DFT results

Calculations on a two-dimensional (2D) nanosheet of cadmium selenide (CdSe) with r²SCAN yield a calculated E_g^dir of 1.659 eV.
With PBEsol, we obtain for ordered SnZr₀.₅Ti₀.₅O₃ (R3m) a volumetric mass density of 5.889 g/cm³, a ⟨d_NN⟩ of 1.999 angstrom, a lattice constant a of 5.709 angstrom, a c lattice constant of 14.16 angstrom and a d_min(Sn–any atom) of 2.229 angstrom.
Calculations on LiPdGa₂ (Fm3̄m) with r²SCAN yield a DOS near E_F (about ±0.2 eV) of 0.206 states/eV per atom and an average Fermi velocity of 11.41 10⁵ m/s.
Calculations on Rb2Ni3S4 (Fmmm) (-2.25% uniaxial strain along [010]) with vdW-DF-cx yield a conduction-band effective mass of 1.10 mₑ.
With PBEsol, we obtain for In₂Ga₃AlP₆ (Cm) (-1.5% uniaxial strain along [010]) an energy difference ΔE with respect to the unstrained lattice of 1.828 meV per atom and a tension-positive uniaxial stress of -1.783 GPa.
Calculations on hcp Li (P63/mmc) with PBE yield a V/N of 20.1 Å^3/atom. As measured, it has a volume of 21.34 Å³/atom (78 K, diffraction).
With r²SCAN, we obtain for rocksalt calcium oxide (Fm3̄m) (at 12 GPa) a V/N of 12.8 Å^3/atom. In the lab, CaO (Fm-3m) at ambient pressure shows a volume of 13.95 Å³/atom (298 K, diffraction).
Calculations on MoP2 (C2/m) (-1.5% biaxial strain in the (001) plane) with PBE yield a distance from P to its farthest first-shell neighbor of 2.757 angstrom and a strain perpendicular to the (001) plane of 0.923 %.
With r²SCAN, we obtain for Hf3Ti2Ga3 (P63/mcm) (+1.2% biaxial strain in the (0001) plane) (remark: doubtful: the average over energy may be far from the value at the Fermi level itself, and can even change the other way) a DOS near E_F (about ±0.4 eV) of 0.816 states/eV per atom.
With rigid-ion Morse (force field), we obtain for ordered BaZr₀.₅Ti₀.₅O₃ (Fm3̄m) (+0.5% uniaxial strain along [110]) a lowest q = 0 optical phonon frequency ν_opt (minus sign if imaginary) of 119.5 1/cm.
With PBEsol, we obtain for monoclinic sodium hydroxide (-1% biaxial strain in the (001) plane) a lattice constant a of 3.373 angstrom, a b-axis lattice constant of 3.336 angstrom, a c lattice constant of 5.684 angstrom, a volumetric mass density of 2.170 g/cm³, a ⟨d_NN⟩ of 1.422 angstrom and a shortest H–X distance (X in the first shell) of 0.977 angstrom. Experiment gives unstrained NaOH (Cmcm) a density of 2.03 g/cm³.
Calculations on CdCl2-type magnesium chloride (+2.4% biaxial strain in the (0001) plane, other dimensions held) with PBE+D2 yield an energy difference ΔE with respect to the unstrained lattice of 6.600 meV per atom and a direction-averaged in-plane stress σ_ip (positive for tension) of 1.824 GPa.
Calculations on ordered In₀.₅Ga₀.₅P₀.₇₅As₀.₂₅ (R3m) (-3% uniaxial strain along [0001]) with rSCAN yield a conduction-band effective mass of 0.18 mₑ.
With revPBE, we obtain for trigonal barium disilicide (-4.5% biaxial strain in the (0001) plane) a DOS near E_F (about ±0.2 eV) of 0.271 states/eV per atom, an average Fermi velocity of 5.589 10⁵ m/s, an energy difference ΔE with respect to the unstrained lattice of 43.13 meV per atom and a direction-averaged in-plane stress σ_ip (positive for tension) of -6.357 GPa.
With PBE+D3(BJ), we obtain for ordered W₀.₅Mo₀.₅SSe (Cm) (+1.2% shear strain between [010] and [001]) a lowest q = 0 optical phonon frequency ν_opt (minus sign if imaginary) of 117.4 1/cm, an orientationally averaged electronic relative permittivity ε_r,∞ of 13.32 and a mean long-wavelength refractive index of 3.650.
Calculations on SrCdPCl (Pmm2) with PET-OMat-S (machine-learned potential) yield a V/N of 27.2 Å^3/atom.
With PBE, we obtain for ordered In₀.₅Al₀.₅Sb (P4̄m2) (+3% shear strain between [001] and [110]) (remark: without LO-TO splitting) a highest-frequency Γ mode without LO–TO splitting of 303 1/cm.
Calculations on antimony telluride (Sb₂Te₃) (R3̄m) (+1.5% biaxial strain in the (0001) plane) with PET-MAD-S 1.6+D3(BJ) (machine-learned potential) yield an energy difference ΔE with respect to the unstrained lattice of 2.588 meV per atom and a direction-averaged in-plane stress σ_ip (positive for tension) of 0.824 GPa.
With PBE, we obtain for SrSnF₄ (P2₁) (remark: doubtful) a conduction-band effective mass of 1.01 mₑ.
Calculations on SnMgO₂ (Cm) with SevenNet-0+D3(BJ) (machine-learned potential) yield a ΔH_f of -1.86 eV atom⁻¹.
Calculations on NaSc₂CuO₄ (C2/m) with SevenNet-0 (machine-learned potential) yield a lowest q = 0 optical phonon frequency ν_opt (minus sign if imaginary) of -79.45 1/cm.
Calculations on RhCu₂Al₆ (I4/mmm) (at 3 GPa) with PW91 yield a DOS near E_F (about ±0.2 eV) of 0.345 states/eV per atom.
Calculations on Fe₇Pt₈Ni (Cmmm) (-1% biaxial strain in the (001) plane) with PBEsol yield a distance from Pt to its farthest first-shell neighbor of 2.701 angstrom and a strain perpendicular to the (001) plane of 0.652 %.
With rev-vdW-DF2, we obtain for MnNiCl₂I₂ (Cm) a V/N of 25.7 Å^3/atom.
Calculations on Ti₂NbTa₂C₅ (C2/m) (+2.25% biaxial strain in the (100) plane) with SevenNet-0 (machine-learned potential) yield a V/N of 11.1 Å^3/atom.
With rev-vdW-DF2, we obtain for ordered W₀.₅Mo₀.₅ (Cmmm) a calculated E_g of 0.00 eV.
Calculations on CaZrRh₂In₁₀ (Pmmm) with PBE yield a ΔH_f of -0.32 eV atom⁻¹.
Calculations on ordered CsI₀.₅Br₀.₅ (P4/mmm) with PBE yield a bulk modulus B_0 of 11 GPa.
Calculations on RuNi₃Ge₄ (Pm) (+2.4% uniaxial strain along [001]) with PBEsol yield a distance from Ni to its farthest first-shell neighbor of 2.897 angstrom and a mean ε_trans of -0.759 %.
With r²SCAN, we obtain for Rh₃Si₂ (P3̄m1) (+2% biaxial strain in the (0001) plane) (remark: without LO-TO splitting) a highest-frequency Γ mode without LO–TO splitting of 332 1/cm.
Calculations on SrPbTi₂O₆ (P4/mmm) (-2% biaxial strain in the (001) plane) with r²SCAN yield a strain perpendicular to the (001) plane of 1.525 %.
With HSE06@PBE, we obtain for MgZnO2 (Pmn21) (+1% uniaxial strain along [010]) a calculated E_g^dir of 3.415 eV. In the lab, MgZnO2 (alloy, P63mc) shows a band gap of 4.5 eV (film).